Crystal; Space group; System; Functional; Remark; top zone-centre optical mode [cm^-1]; measured
Cd₄SnGeO₈; #12; under biaxial strain of +1% in the (010) plane; MACE-MPA-0 (machine-learned potential); without LO-TO splitting; 588; -
CaYCuSi; #216; -; r²SCAN; without LO-TO splitting; 248; -
TiCuZnAl; Pmmm; on the lattice of TiAuZnAl; HSE; without LO-TO splitting; 321; -
L12 Pt₃Ni; #221; [110]–[001] shear strain: +6.75%; MACE-MPA-0 (machine-learned potential); without LO-TO splitting; 208; -
Ba2Au3Ge; Pmm2; -; HSE; without LO-TO splitting; 191; -
WCoAl₅; #123; -; GGA-PBEsol; without LO-TO splitting; 388; -
B2 TiRu; #221; -; optB86b-vdW; without LO-TO splitting; 227; -
TiCu₂Al; #225; -; HSE; without LO-TO splitting; 290; -
AlB3NAs3; Pm; -; r²SCAN; without LO-TO splitting; 929; -
Cs₂YbCl₄; #139; at 1.5 GPa; GGA-PBEsol; without LO-TO splitting; 281; -
PtO2; P63mc; -; rev-vdW-DF2; without LO-TO splitting; 577; PtO2 (α, P-3m1): highest zone-centre phonon 560 cm⁻¹ (Eg, highest of Raman-active modes only, Raman scattering)
LiH2N; P-421m; -; r²SCAN+D3(BJ); without LO-TO splitting; 3432; LiH2N (I-4): highest zone-centre phonon 3310 cm⁻¹ (powder, FT-IR transmission)
iron disilicide; #140; -; PET-OMat-S (machine-learned potential); "not the ground state; without LO-TO splitting"; 413; -
Sr₃TiAl₂O₉; #164; under biaxial strain of +0.5% in the (0001) plane; MACE-MPA-0 (machine-learned potential); without LO-TO splitting; 666; -
BaSiSe₃; #12; -; r²SCAN; without LO-TO splitting; 469; -
CaMgPH; #166; -; r²SCAN; without LO-TO splitting; 1178; -
GePb2Te3; P-3m1; -; r²SCAN; without LO-TO splitting; 139; -
Ag2Cd2In2TeSe5; P1; on the lattice of Ag2Zn2In2TeSe5; r²SCAN; without LO-TO splitting; 241; -
RbCsMgBrCl₃; #107; under biaxial strain of +2% in the (001) plane; PET-OMAD-S (machine-learned potential); without LO-TO splitting; 281; -
BeZn₃S₄; #121; -; GGA-PBEsol; without LO-TO splitting; 535; -
Li₄SrSb₂; #166; -; r²SCAN; without LO-TO splitting; 386; -
HfZrMo2; Fm-3m; -; SevenNet-0 (machine-learned potential); without LO-TO splitting; 136; -
Sc₄In₃N₇; #160; [0001] axis strained uniaxially by -1.5%; r²SCAN; without LO-TO splitting; 649; -
RbH2I; Pmmn; -; rVV10; without LO-TO splitting; 4204; -